DFT results

According to hybrid DFT (HSE06), AlTaO4 (I41md) has a computed lowest direct band-gap energy E_dir of 4.308 eV. At the DFT-LDA level, GeSi3 (Pmmn, #59) (+3% (001) biaxial strain, out-of-plane dimension fixed) shows a computed lowest direct band-gap energy E_dir of 0.424 eV. At the HSEsol level, O6ScSr2Ta (P4/mmm, #123) (at the lattice parameters of Ba2ScTaO6) shows a computed lowest direct band-gap energy E_dir of 4.536 eV. At the GW (G0W0@HSE06) level, TiSiO4 (I-4) (+3% biaxial strain in the (001) plane, other dimensions held) shows a computed lowest direct band-gap energy E_dir of 7.572 eV. At the DD-RSH-CAM level, AlN2Sc (P-4m2, #115) shows a computed lowest direct band-gap energy E_dir of 4.814 eV. According to hybrid DFT (HSE06), AlKTe2 (C2, #5) (at the lattice parameters of KAlSe2) has a computed lowest direct band-gap energy E_dir of 2.474 eV. At the hybrid DFT (HSE06) level, MgO4Zn3 (P-43m, #215) (-4.5% [001] uniaxial strain) shows a computed lowest direct band-gap energy E_dir of 2.966 eV. In experiments on MgO4Zn3 (alloy, P63mc), the band gap is 3.83 eV (film, optical absorption). According to hybrid DFT (HSE06), CdZn3Te4 (P-4m2) has a computed lowest direct band-gap energy E_dir of 1.988 eV. According to DFT (PBEsol), CdNa2Se4Sn (I-4, #82) has a computed lowest direct band-gap energy E_dir of 1.308 eV. According to GLLB-SC, Pb2HgS2Se (P-3m1) has a computed lowest direct band-gap energy E_dir of 1.125 eV. According to hybrid DFT (HSE06), Cu2MgS2Se2Si (Fmm2, #42) has a computed lowest direct band-gap energy E_dir of 2.402 eV, a directionally averaged hole effective mass (harmonic mean) of 0.559 m_e, an arithmetic mean of the Voigt and Reuss shear moduli of 28.02 GPa, an isotropic Young's modulus in the Voigt–Reuss–Hill (VRH) scheme of 73.84 GPa, a Poisson's ratio (Voigt–Reuss–Hill average) of 0.318 and a polycrystalline longitudinal elastic wave velocity vl of 5.077 km s⁻¹. According to SCAN0, Al2Ge2O7 (C2/m, #12) has a computed lowest direct band-gap energy E_dir of 6.895 eV. At the hybrid DFT (HSE06) level, CsGe2KPd (P-6m2, #187) shows a computed lowest direct band-gap energy E_dir of 0.883 eV. According to HSE06+D3(BJ), Pb2S5SeZr (P3m1, #156) has a computed lowest direct band-gap energy E_dir of 1.170 eV, a directionally averaged hole effective mass (harmonic mean) of 0.612 m_e, an arithmetic mean of the Voigt and Reuss shear moduli of 20.73 GPa, an isotropic Young's modulus in the Voigt–Reuss–Hill (VRH) scheme of 53.34 GPa, a single-crystal elastic constant C11 of 119.9 GPa and a single-crystal elastic constant C12 of 35.91 GPa. At the GLLB-SC level, M'-O4TaY (biaxially strained by -2% in the (100) plane) shows a computed lowest direct band-gap energy E_dir of 7.047 eV. When unstrained O4TaY (C2/c) is measured, the band gap is 5.0 eV (transmittance). According to OFR2, CdZn4S2Te3 (R3m) (+1.6% biaxial strain in the (10-10) plane, other dimensions held) has a computed lowest direct band-gap energy E_dir of 0.436 eV. According to hybrid DFT (HSE06), Mg4Te5Zn (I-4m2, #119) has a computed lowest direct band-gap energy E_dir of 2.848 eV and a directionally averaged hole effective mass (harmonic mean) of 0.416 m_e. According to hybrid DFT (HSE06), B20 RuGe (P213) (-0.5% uniaxial strain along [110]) has a computed lowest direct band-gap energy E_dir of 0.722 eV. In experiments on unstrained RuGe (B20 cubic, P213), the band gap is 0.15 eV (ceramic, electrical resistivity). At the DFT (PBEsol) level, CsLaS2 (P63/mmc, #194) shows a computed lowest direct band-gap energy E_dir of 2.572 eV. At the DD-r²SCANH level, Ca2Cu4Te3Se (Cm) shows a computed lowest direct band-gap energy E_dir of 1.691 eV. According to hybrid DFT (HSE06), BiInO6Sr2 (C2/m, #12) has a computed lowest direct band-gap energy E_dir of 1.978 eV. At the hybrid DFT (HSE06) level, CdCsLiO2 (P3m1, #156) shows a computed lowest direct band-gap energy E_dir of 2.549 eV. At the HISS level, AlF6Sb (R-3, #148) (at the lattice parameters of IrAlF6) shows a computed lowest direct band-gap energy E_dir of 6.135 eV. According to PBEsol+D3(BJ), CdMg2Se4Zn (Cm, #8) (biaxially strained by -1.6% in the (001) plane) has a computed lowest direct band-gap energy E_dir of 1.422 eV.